Computed values

DFT-PBEsol predicts that a (1 1 0) slab of Ti (Fm$\bar{3}$m, no. 225) (8.6 Å thick film) has a mean distance to the nearest neighbour of 2.750 Å, a distance between the film's outermost nuclei of 6.909 Å and a shortest distance between two atoms of 2.722 Å.
hybrid DFT (HSE06) predicts that a (1 1 0) slab of GaAgTe$_2$ (I$\bar{4}$2d, no. 122) (6.7 Å thick film) has a computed band gap of 1.46 eV. Experimentally, bulk GaAgTe2 (chalcopyrite, I-42d) has a band gap of 1.35 eV.
RPBE gives a (0 1 0) slab of PdPtSi$_2$ (Pmn2$_1$, no. 31) (16.7 Å thick film) (remark: doubtful: it includes the strain energy of another functional's geometry) a surface energy of 1.29 J/m².
DFT-PBEsol predicts that Ni substituting for Ru in RuPtCoAl3 (P4mm) (1 in 4) (remark: doubtful: the average over energy may be far from the value at the Fermi level itself, and can even change the other way) has a spin polarisation near the Fermi level of 3.96 %.
MS2 predicts that BiLiI$_4$ (Imma, no. 74) has a computed band gap of 1.89 eV.
DFT (LDA) gives a 2D sheet of B$_2$CS (remark: doubtful) an electron affinity of 3.85 eV.
DFT-PBE predicts that Ge substituting for In in CuInS2 (P63/mmc) (1 in 8) (remark: doubtful: it includes the strain energy of another functional's geometry) has a substitution energy of 1.26 eV.
DFT-PBE predicts that a sheet of NbWS4 (Cm) (1 layer) (remark: doubtful: it includes the strain energy of another functional's geometry) has a formation energy of -0.93 eV per atom.
r2SCAN+rVV10 gives PtSeTe (P3m1) (remark: doubtful) a density of states within about 0.4 eV of the Fermi level of 0.295 states/eV per atom.
DFT-PBE gives B20 CoGe (P213) a formation energy of -0.20 eV per atom.
vdW-DF predicts that Co$_3$Mn (Pmmm, no. 47) (remark: doubtful: it includes the strain energy of another functional's geometry) has a formation energy of 0.11 eV per atom.
DFT (r2SCAN) predicts that PbSnGe$_2$Si$_2$ (Cm, no. 8) has a mean distance from Sn to its 4 nearest neighbours of 2.688 Å and a mean distance from Pb to its 4 nearest neighbours of 2.706 Å.
DFT-PBE gives Ni$_2$RuSi$_6$ (I4/mmm, no. 139) a lowest optical phonon at the zone centre (negative if imaginary) of 114.6 cm⁻¹.
AM05 gives the point defect N$_{O}$ (next to 1 Ge and 2 Hf) in HfGeO$_4$ (Cmmm, no. 65) (6.25% N doping) a net spin moment of the cell of 0.999 μB and a largest spin moment on one atom of 0.474 μB.
revPBE gives B2 RuAl (Pm-3m) (remark: doubtful: it includes the strain energy of another functional's geometry) a formation energy of -0.61 eV per atom. When it is measured, the formation enthalpy is -109 kJ/mol, or -0.5649 eV/atom (calorimetry).
DFT-PBE predicts that GeSi$_2$O$_6$ (C222, no. 21) has a mean electron effective mass of 0.54 electron masses.